When fcc iridium (biaxial ε∥ = +3%, (110) plane) is calculated with PET-OMAD-S (machine-learned potential), the mean atomic volume is 14.7 Å³/atom. Experiment gives unstrained Ir (Fm-3m) a volume of 14.15 Å³/atom (diffraction).
We ran PET-MAD-S 1.6 (machine-learned potential) on tetragonal YAu2GaAl (P4/nmm, No. 129) (biaxial ε∥ = -1.6%, (001) plane) and found that its mean atomic volume is 19.2 Å³/atom.
We ran BKS (force field) on tetragonal silicon(IV) oxide (I41/amd, No. 141) (uniaxial [100] strain of -1%) and found that its mean atomic volume is 20.4 Å³/atom. In experiments on unstrained SiO2 (P3221), the volume is 12.55 Å³/atom (diffraction).
When Mg3Y2Lu2Co2 (C2/m) (C2/m order with 75% unlike pairs) is calculated with PET-OMat-S (machine-learned potential), the mean atomic volume is 23.3 Å³/atom.